Computed values

With r²SCAN, we obtain for NaLiSrRuSi (P4/nmm, #129) (face: (0 0 1)) an area fraction of {001} facets in the Wulff shape of 54 %.
With G0W0 from r2SCAN (with r2SCAN's spin-orbit coupling added), we obtain for Pb<sub>2</sub>SiO<sub>5</sub> (C2/c, #15) a computed G0W0+SOC direct band gap of 3.41 eV and a computed G0W0+SOC direct–fundamental gap difference of 0.02 eV.
With r²SCAN, we obtain for Y<sub>2</sub>BiGaO<sub>7</sub> (P-1, #2) an atomic volume of 13.1 Å3/atom.
With r²SCAN, we obtain for Sr<sub>5</sub>Sn<sub>3</sub> (I4/mcm, #140) a net magnetic moment μ of 0.00 μB per atom.
With r²SCAN, we obtain for HfZr<sub>3</sub>Ti<sub>5</sub> (P-6m2, #187) an atomic volume of 20.1 Å3/atom.
Calculations on the (11-20) surface of Fe2Co2NiAl5 (R-3m) with RPBE yield a RPBE molecular adsorption energy of N<sub>2</sub> of -0.81 eV.
Calculations on copper dichloride (Pnnm, #58) with HSE06+D3 yield an atomic volume of 21.2 Å3/atom. Measurements on CuCl2 (C2/m) find a volume of 21.92 Å³/atom (diffraction).
With HSE, we obtain for LiBa<sub>4</sub>BiTe<sub>3</sub> (Pmmn, #59) a computed E<sub>gap</sub> of 1.63 eV.
Calculations on Cs<sub>16</sub>Li<sub>16</sub>Co<sub>7</sub>O<sub>28</sub>(CO<sub>4</sub>) (P1, #1) with r2SCAN+U yield a bulk elastic modulus of 42 GPa.
With HSE, we obtain for monoclinic Cu1 I4 Lu1 (Pc) a heat of formation of -1.11 eV atom⁻¹.
Calculations on Fe<sub>2</sub>RhPt<sub>2</sub>Al (P2/m, #10) with r²SCAN (remark: the magnetic order is undecided) yield a largest site-resolved magnetic moment of 3.31 Bohr magnetons, a J<sub>s</sub> of 1.08 T, an abs((N_↑ − N_↓)/(N_↑ + N_↓)) at E<sub>F</sub> of 30 % and a lowest energy among non-FM spin configurations, referenced to FM of 1 meV per magnetic atom.
With r2SCAN+rVV10, we obtain for TbEr<sub>3</sub>Br<sub>6</sub> (P2/m, #10) an elongation of the equilibrium crystal shape of 3.16, a flatness of the equilibrium crystal shape of 1.59, an area fraction of the dominant facet family in the Wulff shape of 46 %, a mean specific surface energy of the Wulff polyhedron of 0.24 J/m2, a nanoparticle formation energy (size 5 nm) of -1.667 eV atom⁻¹ and a sphericity Ψ of the equilibrium particle shape of 0.72.